First-principles data

CuGa2S4 (P-3m1, no. 164) was studied in r2SCAN+rVV10, where its volume equals 20 Å³/atom.

BaHfAsPO8 (Cm) (+0.8% biaxial strain in the (100) plane) was studied in PET-OMat-S (machine-learned potential), where its volume equals 16 Å³/atom.

thortveitite-type Sc2Si2O7 (at 2.5 GPa) was studied in DFT-PBEsol, where its volume equals 11 Å³/atom. Experiment gives Sc2Si2O7 (C2/m) at ambient pressure a volume of 11.47 Å³/atom (diffraction).

Ag8Cu (C2/m) (+4.5% biaxial strain in the (100) plane) was studied in EAM (force field), where its volume equals 17 Å³/atom.